Calculated properties

When MgZn2O3 (Imm2, No. 44) is calculated with LDA, the volume is 11.5 Å³/atom.
When MnCoF4 (Cmm2, No. 35) (-0.8% uniaxial strain along [010]) is calculated with PBE, the longest Mn–neighbour distance in the first coordination sphere is 2.165 Å and the mean transverse strain ε_trans is 0.158 %.
We ran LDA on cubic barium zirconate (Pm-3m, No. 221) and found that its Hill-averaged shear modulus GH is 104.1 GPa, its Hill Young's modulus EH is 260.5 GPa, its elastic modulus C11 is 348.6 GPa, its elastic modulus C12 is 87.73 GPa and its elastic modulus C44 is 89.46 GPa. In the lab, it shows a shear modulus of 97.2 GPa (polycrystal, 96% dense, 298 K) and a Young's modulus of 243 GPa.
We ran LDA on Fe3AlSi (Pm-3m, No. 221) and found that its maximum local spin moment is 1.381 μB.
We ran PBE0@PBE on GaAl3O6 (R-3, No. 148) (+3% uniaxial strain along [0001]) and found that its calculated band gap Eg is 6.89 eV. In the lab, GaAl3O6 (alloy, R-3c) shows a band gap of 7.88 eV (film, XPS energy-loss onset).
When RuCo2NiSi8 (P4/mmm, No. 123) (at 4 GPa) is calculated with LAK, the volume is 13.2 Å³/atom.
We ran PBE on an isolated sheet of calcium chloride and found that its average in-plane Young's modulus of the sheet is 23.73 N/m.
When K3GdAs2S8 (C2/c) is calculated with PBE+U, the volume is 29.4 Å³/atom. Experiment gives it a volume of 27.30 Å³/atom (200 K, diffraction).
We ran PBE+D3(BJ) on 2H-WSe2 (P63/mmc) (-0.5% biaxial strain in the (0001) plane) and found that its strain along the (0001) plane normal is 0.202 %.
We ran PBE+D3(BJ) on rutile germania (started as Pnnm) (remark: doubtful: it includes the strain energy of another functional's geometry) and found that its formation energy from the elements is -1.69 eV per atom. Experiment gives it a formation enthalpy of -580.2 kJ/mol (crII, 298.15 K).
We ran PBE+D3(BJ) on TaTiS2Se2 (P-6m2) and found that its density ρ is 6.275 g/cm^3, its mean nearest-neighbour distance is 2.511 Å, its lattice constant a is 3.362 Å, its c is 12.19 Å and its average nearest-neighbor distance at the 6-coordinate Ti site is 2.539 Å.
When WSiC2 (Pm, No. 6) is calculated with r²SCAN, the DOS within ~0.4 eV of EF is 0.320 states/eV per atom.
When In5Al2SbAs6 (Imm2, No. 44) is calculated with PET-OMAD-S+D3(BJ) (machine-learned potential), the formation energy from the elements is -0.15 eV per atom.
We ran PBE0 on rock-salt SrSe (Fm-3m) (-1.2% uniaxial strain along [001]) and found that its calculated band gap Eg is 4.09 eV. Experimentally, unstrained SrSe (NaCl type, Fm-3m) has a band gap of 3.81 eV (single crystal, 2 K, indirect, X conduction band to Gamma valence band).
When a sheet of GaSe is calculated with WC, the average electron effective mass is 0.15 m_e.
We ran r²SCAN on Ga8P3As5 (P2, No. 3) (-2.25% uniaxial strain along [100]) (remark: doubtful) and found that its average electron effective mass is 0.17 m_e.
We ran AM05 on wurtzite aluminum antimonide and found that its calculated band gap Eg is 1.00 eV. Measurements on AlSb (F-43m) find a band gap of 1.68 eV (27 K).
When an isolated sheet of BiSbSeTe2 (+1.5% biaxial strain in its plane) is calculated with PBE, the elastic strain energy is 3.140 meV/atom and the mean in-plane 2D stress (positive = tensile) is 1.053 N/m.
When tetragonal zircon BVO is calculated with PBE, the average electron effective mass is 1.24 m_e.
We ran PBE+D2 on Al2AsSb (R3m, No. 160) and found that its volume is 25.5 Å³/atom.
We ran PBE+U on Cs2SrMn2F8 (R-3m) and found that its lattice constant a is 6.497 Å and its c is 22.72 Å.
We ran PBE on Rh2O3(II)-type indium(III) oxide (+0.5% biaxial strain in the (001) plane) and found that its calculated smallest valence-to-conduction band gap at the same k-point is 0.742 eV. Experiment gives unstrained In2O3 (cubic, Ia-3) a band gap of 2.8 eV (direct).
We ran MEAM (force field) on gamma-TiAl (P4/mmm) (+2.4% biaxial strain in the (100) plane) and found that its elastic strain energy is 14.17 meV/atom and its mean in-plane stress (negative in compression) is 5.660 GPa.
When NiAsSe3 (C2/m, No. 12) is calculated with rev-vdW-DF2, the minimum first-shell coordination distance d_min of As is 2.564 Å and the longest As–neighbour distance in the first coordination sphere is 2.683 Å.
We ran PET-OMAD-S (machine-learned potential) on W2AlN3 (P3m1, No. 156) and found that its elastic modulus C44 is 53.00 GPa.
When silver sulphide (Cmcm, No. 63) (-1.5% uniaxial strain along [100]) is calculated with PBEsol, the elastic strain energy is 0.376 meV/atom and the tension-positive uniaxial stress is -0.489 GPa.
When scandium monogermanide (Cmcm, No. 63) (+0.5% biaxial strain in the (100) plane) is calculated with PBEsol, the DOS within ~0.2 eV of EF is 0.508 states/eV per atom, the mean Fermi speed is 4.399 10⁵ m/s, the elastic strain energy is 0.452 meV/atom and the mean in-plane stress (negative in compression) is 0.941 GPa.
When AuAsZr2O6 (P4/mmm, No. 123) is calculated with PBEsol, the DOS within ~0.2 eV of EF is 0.275 states/eV per atom.
We ran PET-MAD-S 1.6 (machine-learned potential) on KGaHg2 (F-43m) and found that its elastic modulus C11 is 28.39 GPa, its elastic modulus C12 is 26.58 GPa and its elastic modulus C44 is -15.86 GPa.
We ran MACE-MPA-0 (machine-learned potential) on InAlS3 (C2/m, No. 12) and found that its volume is 21.5 Å³/atom.
We ran mBJ on rutile zinc fluoride (+1.6% uniaxial strain along [100], other dimensions held) and found that its calculated smallest valence-to-conduction band gap at the same k-point is 6.604 eV. As measured, unstrained ZnF2 (P42/mnm) has a band gap of 7.0 eV.
When Sn3S4Se2 (Cm, No. 8) (-0.75% biaxial strain in the (001) plane) is calculated with LDA, the calculated smallest valence-to-conduction band gap at the same k-point is 0.849 eV.